Simulation summary

Formula & Symmetry & Case & experiment & Theory & Remark & Result \\
\hline
InAlO3 & Cm, No. 8 & -0.8% biaxial strain parallel to (010) & - & PBEsol & - & unit cell dimension a 11.94 angstrom; cell length b 3.150 angstrom; cell parameter along the c axis 5.868 angstrom; D_calc 5.744 g/cm3; average nearest-neighbour interatomic distance 1.891 angstrom; minimum first-shell coordination distance d_min of Al 1.762 angstrom \\
MnVPSb & P3m1, No. 156 & pressurized to 2 GPa & - & PBEsol & - & unit cell dimension a 3.208 angstrom; cell parameter along the c axis 6.661 angstrom; D_calc 7.232 g/cm3; average nearest-neighbour interatomic distance 2.392 angstrom \\
Ti4Si3Ge & Pmmm, No. 47 & -2% biaxial strain parallel to (010) & - & PBEsol & - & unit cell dimension a 3.556 angstrom; cell length b 4.334 angstrom; cell parameter along the c axis 14.87 angstrom; D_calc 5.048 g/cm3; average nearest-neighbour interatomic distance 2.566 angstrom; minimum first-shell coordination distance d_min of Si 2.548 angstrom \\
NbW2ReS8 & Pmm2, No. 25 & -2.4% biaxial strain parallel to (010) & - & r2SCAN+D3(BJ) & - & unit cell dimension a 3.158 angstrom; cell length b 12.05 angstrom; cell parameter along the c axis 5.421 angstrom; D_calc 7.274 g/cm3; average nearest-neighbour interatomic distance 2.391 angstrom; minimum first-shell coordination distance d_min of W 2.391 angstrom \\
Mg6CuSn & Amm2 & +2% biaxial strain in the (001) plane & - & PBE & - & unit cell dimension a 5.060 angstrom; cell length b 6.298 angstrom; cell parameter along the c axis 10.86 angstrom; D_calc 3.148 g/cm3; average nearest-neighbour interatomic distance 2.960 angstrom; minimum first-shell coordination distance d_min of Cu 2.813 angstrom \\
BaS & P63/mmc & +1.6% uniaxial strain along [1-100] & unstrained BaS (phase not stated): density = 4.25 g/cm³ (cubic) & PBEsol & - & unit cell dimension a 4.421 angstrom; cell parameter along the c axis 7.664 angstrom; D_calc 4.387 g/cm3; average nearest-neighbour interatomic distance 3.177 angstrom; minimum first-shell coordination distance d_min of S 3.177 angstrom; first-shell S bond distance (max.) 3.186 angstrom \\
Co2NBr & P3m1, No. 156 & - & - & PBEsol & doubtful & unit cell dimension a 3.205 angstrom; cell parameter along the c axis 6.008 angstrom; D_calc 6.580 g/cm3; average nearest-neighbour interatomic distance 1.950 angstrom \\
Sr2ZnTeO6 & C2/m, No. 12 & - & b = 5.62 Å (room-temperature powder XRD, on the paper's own axes) & PBEsol & - & unit cell dimension a 9.703 angstrom; cell length b 5.605 angstrom; cell parameter along the c axis 5.681 angstrom; D_calc 6.133 g/cm3; average nearest-neighbour interatomic distance 2.065 angstrom; angle between the a and c axes of the conventional cell 125.6 deg \\
SnHfSiO6 & P2, No. 3 & pressurized to 3 GPa & - & PBEsol & - & unit cell dimension a 5.452 angstrom; cell length b 6.291 angstrom; cell parameter along the c axis 5.667 angstrom; D_calc 4.056 g/cm3; average nearest-neighbour interatomic distance 1.750 angstrom; minimum first-shell coordination distance d_min of Sn 1.918 angstrom \\
CuFeV4O12 & P-1, No. 2 & [100] axis strained uniaxially by -0.5% & - & LDA & - & unit cell dimension a 5.002 angstrom; cell length b 6.645 angstrom; cell parameter along the c axis 7.011 angstrom; D_calc 4.008 g/cm3; average nearest-neighbour interatomic distance 1.720 angstrom; minimum first-shell coordination distance d_min of O 1.639 angstrom \\
SnSi3C2Ge2 & Amm2, No. 38 & - & - & PBEsol & - & unit cell dimension a 3.786 angstrom; cell length b 6.394 angstrom; cell parameter along the c axis 10.75 angstrom; D_calc 4.749 g/cm3; average nearest-neighbour interatomic distance 2.070 angstrom \\
ZrPt3Si3Ge & Pm, No. 6 & pressurized to 8 GPa & - & PBEsol & - & unit cell dimension a 5.553 angstrom; cell length b 3.802 angstrom; cell parameter along the c axis 5.805 angstrom; D_calc 11.52 g/cm3; average nearest-neighbour interatomic distance 2.463 angstrom; minimum first-shell coordination distance d_min of Ge 2.443 angstrom \\
SnGeSTe & R3m & - & - & PBEsol & - & unit cell dimension a 4.112 angstrom; cell parameter along the c axis 20.53 angstrom; D_calc 5.815 g/cm3; average nearest-neighbour interatomic distance 2.791 angstrom \\
Pb2TiBiO6 & Fm-3m, No. 225 & pressurized to 4 GPa & - & r²SCAN & - & unit cell dimension a 8.198 angstrom; D_calc 9.251 g/cm3; average nearest-neighbour interatomic distance 2.152 angstrom \\
Ge6O & P-31m, No. 162 & pressurized to 20 GPa & - & PBEsol & - & unit cell dimension a 5.053 angstrom; cell parameter along the c axis 4.523 angstrom; D_calc 7.499 g/cm3; average nearest-neighbour interatomic distance 2.204 angstrom; minimum first-shell coordination distance d_min of Ge 2.204 angstrom; first-shell Ge bond distance (max.) 2.204 angstrom \\
SiSn & P63mc, No. 186 & - & - & PBE & - & unit cell dimension a 4.279 angstrom; cell parameter along the c axis 7.047 angstrom; D_calc 4.362 g/cm3; average nearest-neighbour interatomic distance 2.624 angstrom \\
Ba2YNbO6 & Fm-3m & - & a = 8.434 Å (295 K, powder XRD), density = 6.11 g/cm³ & PBE & - & unit cell dimension a 8.516 angstrom; D_calc 5.942 g/cm3; average nearest-neighbour interatomic distance 2.234 angstrom \\
GaAlP2 & P-4m2 & +1% biaxial strain in the (001) plane & - & PBE & - & unit cell dimension a 3.934 angstrom; cell parameter along the c axis 5.449 angstrom; D_calc 3.123 g/cm3; average nearest-neighbour interatomic distance 2.390 angstrom; minimum first-shell coordination distance d_min of P 2.388 angstrom; first-shell P bond distance (max.) 2.398 angstrom \\
Si2GeSn & Pmm2, No. 25 & - & - & PBEsol & - & unit cell dimension a 4.054 angstrom; cell length b 4.076 angstrom; cell parameter along the c axis 5.782 angstrom; D_calc 4.301 g/cm3; average nearest-neighbour interatomic distance 2.448 angstrom; minimum first-shell coordination distance d_min of Ge 2.431 angstrom \\
β-SnF2 & - & - & a = 4.989, b = 5.139, c = 8.478 Å (powder, diffraction, on the paper's own axes); SnF2 (monoclinic, C2/c): density = 4.87 g/cm³ (293 K) & PBEsol & - & unit cell dimension a 5.039 angstrom; cell length b 5.068 angstrom; cell parameter along the c axis 8.202 angstrom; D_calc 4.970 g/cm3; average nearest-neighbour interatomic distance 2.118 angstrom \\
AlTaSe2Te2 & - & sheet, -1.5% uniaxial strain along a shortest lattice vector & - & PBEsol & - & unit cell dimension a 3.345 angstrom; cell length b 6.775 angstrom; average nearest-neighbour interatomic distance 2.607 angstrom; distance between the outermost atomic planes 3.439 angstrom; minimum first-shell coordination distance d_min of Te 2.803 angstrom; first-shell Te bond distance (max.) 2.870 angstrom \\
CdMnZnS3 & Imm2 & -0.75% biaxial strain in the (001) plane & - & PBEsol & - & unit cell dimension a 3.840 angstrom; cell length b 3.857 angstrom; cell parameter along the c axis 16.99 angstrom; D_calc 4.341 g/cm3; average nearest-neighbour interatomic distance 2.360 angstrom; minimum first-shell coordination distance d_min of Zn 2.325 angstrom \\
SrZrAu2Ga2 & Imm2 & at 0.5 GPa & - & PBE & - & unit cell dimension a 4.233 angstrom; cell length b 8.292 angstrom; cell parameter along the c axis 7.424 angstrom; D_calc 9.076 g/cm3; average nearest-neighbour interatomic distance 2.750 angstrom; mean Au-site bond distance (CN = 2) 2.628 angstrom \\
RhSi & P21/c, No. 14 & -1.5% biaxial strain parallel to (100) & RhSi (P21/c): a = 4.588, b = 4.568, c = 5.535 Å (on the paper's own axes); unstrained RhSi (B20, P213): density = 8.5 g/cm³ (X-ray density) & PBE & - & unit cell dimension a 4.670 angstrom; cell length b 4.537 angstrom; cell parameter along the c axis 5.552 angstrom; D_calc 8.148 g/cm3; average nearest-neighbour interatomic distance 2.400 angstrom; minimum first-shell coordination distance d_min of Si 2.400 angstrom \\
ZrPtSe4 & P2/m, No. 10 & pressurized to 1.5 GPa & - & PBE+D3(BJ) & - & unit cell dimension a 5.778 angstrom; cell length b 3.741 angstrom; cell parameter along the c axis 5.959 angstrom; D_calc 7.777 g/cm3; average nearest-neighbour interatomic distance 2.578 angstrom; minimum first-shell coordination distance d_min of Se 2.545 angstrom \\
MnAu2 & I4/mmm, No. 139 & - & a = 3.37 Å (MoSi2 type), density = 15.33 g/cm³ (body-centred tetragonal, powder, Debye-Scherrer X-ray diffraction) & PBE & - & unit cell dimension a 3.397 angstrom; cell parameter along the c axis 8.792 angstrom; D_calc 14.69 g/cm3; average nearest-neighbour interatomic distance 2.785 angstrom \\
WMo3 & P2/m, No. 10 & [001] axis strained uniaxially by +1.2% & - & r²SCAN & - & unit cell dimension a 2.726 angstrom; cell length b 4.458 angstrom; cell parameter along the c axis 5.297 angstrom; D_calc 12.36 g/cm3; average nearest-neighbour interatomic distance 2.726 angstrom; minimum first-shell coordination distance d_min of W 2.726 angstrom \\
low quartz (SiO2) & - & - & a = 4.914, c = 5.406 Å (low quartz, 298 K, synthetic, containing Li and Al in solid solution), density = 2.65 g/cm³ (β-quartz (low-temperature, trigonal), 298 K) & r²SCAN & - & unit cell dimension a 4.924 angstrom; cell parameter along the c axis 5.423 angstrom; D_calc 2.629 g/cm3; average nearest-neighbour interatomic distance 1.612 angstrom; minimum first-shell coordination distance d_min of O 1.612 angstrom; first-shell O bond distance (max.) 1.617 angstrom \\
KGd2CuSe4 & Cmcm, No. 63 & - & - & PBE+U & - & unit cell dimension a 4.161 angstrom; cell length b 14.23 angstrom; cell parameter along the c axis 14.49 angstrom \\
TiSiO4 & Cmmm, No. 65 & pressurized to 5 GPa & - & PBEsol & - & unit cell dimension a 6.195 angstrom; cell length b 6.246 angstrom; cell parameter along the c axis 2.774 angstrom; D_calc 4.330 g/cm3; average nearest-neighbour interatomic distance 1.814 angstrom; mean Si-site bond distance (CN = 6) 1.798 angstrom \\
MnSnO3 & R3c & -1.5% biaxial strain in the (0001) plane & - & PBEsol & - & unit cell dimension a 5.287 angstrom; cell parameter along the c axis 14.33 angstrom; D_calc 6.364 g/cm3; average nearest-neighbour interatomic distance 2.049 angstrom; minimum first-shell coordination distance d_min of Sn 2.051 angstrom; first-shell Sn bond distance (max.) 2.129 angstrom \\
TaMoC2 & R-3m, No. 166 & pressurized to 6 GPa & - & PBE & - & unit cell dimension a 3.116 angstrom; cell parameter along the c axis 15.14 angstrom; D_calc 11.77 g/cm3; average nearest-neighbour interatomic distance 2.197 angstrom; minimum first-shell coordination distance d_min of C 2.196 angstrom; first-shell C bond distance (max.) 2.199 angstrom \\